DFT results

2H-SiC (P63mc), -1.2% biaxial strain in the (10-10) plane by PBE0@PBE => computed band gap 3.78 eV [lab value: unstrained SiC (2H, P63mc): band gap 3.3 eV (298 K, indirect, approximate)]
Ca2LaRuO6 (R-3, No. 148) by PBEsol (remark: not the ground state) => computed band gap 0.33 eV
TiWO5 (Pmn2_1, No. 31) by PBE => computed band gap 0.57 eV
Ag2Cl3 (R-3c, No. 167) by PBEsol => computed band gap 0.00 eV
Mg2Pb (Fm-3m, No. 225) by PBE => computed band gap 0.00 eV
NiCu2Zn (P4/mmm), at 4.5 GPa by PBEsol => computed band gap 0.00 eV
CaSnSe2Te, sheet, on the lattice of PbSnSe2Te by HSE06 => computed band gap 0.00 eV
ordered Zr0.5Ti0.5O2 (P-4m2, No. 115) by GW (G₀W₀@PBE) => computed band gap 3.82 eV [lab value: Zr0.5Ti0.5O2 (alloy, Pbcn): band gap 3.65 eV (diffuse reflectance at room temperature)]
Zr3Si3N8 (R-3m, No. 166) by HSE06@PBE => computed band gap 2.34 eV
Pb2SnTiO6 (P4/mmm, No. 123), 12 GPa by HSE06 => computed band gap 3.77 eV
In3GaSe3S (P3m1, No. 156), biaxially strained by +0.8% in the (0001) plane by GW (G₀W₀@PBEsol) => computed band gap 0.76 eV
In6TeSSe4, isolated sheet, +3.2% in-plane uniaxial strain perpendicular to the shortest lattice vector, other dimensions fixed by r2SCAN => computed band gap 1.61 eV
YLuCl6 (C2, No. 5), uniaxial strain ∥ [100]: -0.5% by PBE0 => computed band gap 6.81 eV
TiWCN (P3, No. 143), 5 GPa by TPSS => computed band gap 0.00 eV
Cs2HfF6 (Fm-3m, No. 225), 5 GPa by PBE => computed band gap 7.93 eV
Ti2CN (R-3m, No. 166), uniaxial strain ∥ [1-100]: -1.2% by PBE => computed band gap 0.00 eV
W2Mo2S7Te (P3m1, No. 156) by rev-vdW-DF2 => computed band gap 0.28 eV
InAlAsP (Pmm2, No. 25) by GW (G₀W₀@LDA) (remark: doubtful: the k-points may have missed a band edge, or a crossing of bands) => computed band gap 1.52 eV
AgAlSeS (I2_12_12_1, No. 24) by PBE0@PBE => computed band gap 3.38 eV
SrMnIn2 (P4/nmm) by PBE => computed band gap 0.00 eV
ThCr2Si2-type BaCo2As2, spin-unpolarized by PBE => computed band gap 0.00 eV [lab value: BaCo2As2 (I4/mmm): band gap 0 eV (a metal, no gap)]
Ti3Co3GeSi2 (P-62m, No. 189), uniaxial strain ∥ [1-100]: +2% by PBE => computed band gap 0.00 eV
TiO2 (Fd-3m, No. 227), biaxially strained by +1.5% in the (001) plane by GW (G₀W₀@PBE) => computed band gap 5.59 eV [lab value: unstrained TiO2 (anatase, I41/amd): band gap 3.2 eV (bulk)]
K2TaNbO6 (R3m, No. 160), biaxially strained by -1.5% in the (0001) plane by HSE06 => computed band gap 3.54 eV [lab value: unstrained KTa0.5Nb0.5O3 (alloy): band gap 3.6 eV]
TiSSe, isolated sheet by HSE06 => computed band gap 0.00 eV
Ge9Si5 (R3m, No. 160), biaxially strained by -0.8% in the (0001) plane by GFN1-xTB (tight binding) (remark: doubtful: the gap is so narrow that the bands may be crossed or inverted) => computed band gap 0.12 eV
cinnabar-type HgTe by GW (G₀W₀@PBE) => computed band gap 0.99 eV [lab value: HgTe (phase not stated): band gap 0.0 eV (zero-gap material)]
MnPBr (Pca21), no spin by r2SCAN => computed band gap 0.00 eV
ordered Mg0.25Zn0.75O (Pm, No. 6) by HSE06@PBE => computed band gap 3.00 eV [lab value: Mg0.25Zn0.75O (alloy, P63mc): band gap 3.83 eV (film, optical absorption)]
Nb2CN (R-3m, No. 166), biaxially strained by -1.5% in the (0001) plane by PBEsol => computed band gap 0.00 eV
ordered InTe0.5S0.5 (Ima2, No. 46), biaxially strained by -1.2% in the (001) plane by PBEsol => computed band gap 0.00 eV
MnPdNiIn (F-43m, No. 216) by revPBE => computed band gap 0.00 eV